Simulation summary

At the HSE06 level, a two-dimensional structure of MnGeS₄ (C2/m) (layer number N = 1) shows a net magnetic moment of 0.50 μB per atom.
According to PBEsol, Ag_Sr in SrWO₄ (strontium tungsten oxide) (C2/c) (1 out of 4) has a net spin moment of the cell of 1 μB and a largest spin moment on one atom of 0.391 μB.
According to PBEsol, V_Cu× (4-fold site) in MgCu₂O₄ (magnesium copper oxide) (Imma) (vs. pure elements, 28 atoms/cell) has a formation energy of 3.88 eV.
At the optB86b-vdW level, a two-dimensional structure of GeGaSbSe (P3m1) (layer number N = 1) (remark: doubtful) shows an ionization potential of 5.01 eV.
According to rev-vdW-DF2, the (11-20) surface of KLi2As (R-3m) (11.0 Å film) (remark: doubtful: it includes the strain energy of another functional's geometry) has a surface energy of 0.72 J/m².
At the HSE06 level, the (010) surface of V3B4 (Immm) (6.0 Å film) shows a net magnetic moment of 0.29 μB per atom.
At the r2SCAN level, the (110) face of intermetallic Y₈Al (I4/mmm) (14.8 Å thin film) shows a density of states within about 0.2 eV of the Fermi level of 1.642 states/eV per atom.
According to r2SCAN, Mg_Ni× (16-fold site) in intermetallic MgNi₃ (P4̄m2) (periodic cell with 24 atoms) has a mean outward shift of the defect site's first shell of neighbours of 0.036 Å and a largest shift of a host atom of 0.086 Å.
According to rVV10, Cl_S (next to 2 Pt and 1 Zr) in ZrPt₃S₃Se₅ (Pm) (1 out of 6) has a computed gap between filled and empty levels of 0.000 eV.
At the r2SCAN+rVV10 level, Fe_Al× in FeAlF₆ (iron aluminum fluoride) (R3̄) (vs. pure elements, 32 atoms/cell) (remark: doubtful: it includes the strain energy of another functional's geometry) shows a formation energy of 5.29 eV.
At the r2SCAN level, the (100) face of intermetallic V₅W₂Cr (I4/mmm) (8.5 Å thin film) shows a mean distance to the nearest neighbour of 2.490 Å, a distance between the film's outermost nuclei of 6.324 Å and a shortest distance between two atoms of 2.364 Å.
At the r2SCAN level, P_N (next to 3 Hf and 3 Sc) in Sc₅Hf₃N₈ (scandium hafnium nitride) (R3̄m) (1 out of 16) shows a substitution energy of 3.72 eV.
According to r2SCAN, Zr_Ta in Ta₂O₅ (tantalum oxide) (Pmmn) (25% Zr-doped) has a net spin moment of the cell of 1 μB and a largest spin moment on one atom of 0.252 μB.
At the AM05 level, Te substituting for Cl in BaH2O7Cl2 (C2/c) (1 in 4) shows a net spin moment of the cell of 1 μB and a largest spin moment on one atom of 0.180 μB.
At the r2SCAN level, the (010) face of intermetallic Cr₅Fe₃ (Cmmm) (9.9 Å thin film) (remark: doubtful) shows a work function of 4.87 eV.
At the HSE06 level, the (110) surface of TiVZn4 (P4/mmm) (5.8 Å film) (remark: doubtful: it includes the strain energy of another functional's geometry) shows a surface energy of 1.67 J/m².
According to HSEsol+SOC, the (100) face of intermetallic Au₃Ag₄In₂ (C2/m) (8.8 Å thin film) (remark: doubtful) has a density of states within about 0.2 eV of the Fermi level of 0.313 states/eV per atom.
According to HSE06, FePd2Ni6 (C2/m) has a density of states within about 0.2 eV of the Fermi level of 0.301 states/eV per atom, a spin polarisation near the Fermi level of -29.97 % and a largest spin moment on one atom of 3.563 μB.
At the r2SCAN+rVV10 level, intermetallic RhPtAg (P2/m) shows a density of states within about 0.4 eV of the Fermi level of 1.168 states/eV per atom.
At the HSEsol level, Cl_Br in CsBrF₆ (R3̄m) (1 out of 4) shows a computed widest gap near the Fermi level of 4.583 eV and a computed gap between filled and empty levels of 4.583 eV.
At the r2SCAN+D3(BJ)-ATM level, Na_Sr in SrSiO₃ (Pm3̄m) (1 out of 8) shows a computed widest gap near the Fermi level of 4.042 eV and a computed gap between filled and empty levels of 0.000 eV.
At the HISS level, ordered ZnSnAs₁.₅Sb₀.₅ (C2) shows a computed widest gap near the Fermi level of 0.881 eV and a computed gap between filled and empty levels of 0.881 eV.
According to PBEsol, the (112̄0) face of SrPb₂Te₃ (strontium lead telluride) (P3̄m1) (11.5 Å thin film) has a computed band gap of 0.87 eV.
At the r2SCAN+D4 level, the (112̄0) face of intermetallic BaZn₂Al (R3m) (8.7 Å thin film) shows a work function of 2.77 eV.
At the PBEsol level, the (100) face of intermetallic FeIr₂Pt (I4̄m2) (5.7 Å thin film) shows a surface energy of 2.92 J/m².
At the PBEsol level, intermetallic TaCoNiAl (F4̄3m) shows a density of states within about 0.4 eV of the Fermi level of 0.880 states/eV per atom.
At the PBEsol level, the (001) face of Mn₃P (manganese phosphide) (Cmcm) (8.6 Å thin film) (remark: not the ground state; doubtful) shows a work function of 4.47 eV.
At the B3LYP level, Ge_Te in cinnabar-type HgTe (8.33% Ge-doped) shows a computed gap between filled and empty levels of 0.883 eV.
At the r2SCAN level, inverse Heusler Mn₂CoSb (remark: doubtful: the cell may not be fully relaxed) shows a lattice constant a of 6.000 Å. Experiment gives Mn2CoSb (F-43m) a = 5.904 Å (polycrystal, powder XRD).
According to r2SCAN-L, Zr3Pd5 (P4/mmm) (remark: doubtful: it includes the strain energy of another functional's geometry) has a formation energy of -0.70 eV per atom.
According to optB88-vdW, Sc₂SnS₄ (scandium tin sulfide) (P4/mmm) (remark: doubtful: it includes the strain energy of another functional's geometry) has a formation energy of -1.46 eV per atom.
At the HISS level, a two-dimensional structure of HfV₂SnS₈ (hafnium vanadium tin sulfide) (Pm) (N = 2 layers) shows a net magnetic moment of 0.17 μB per atom.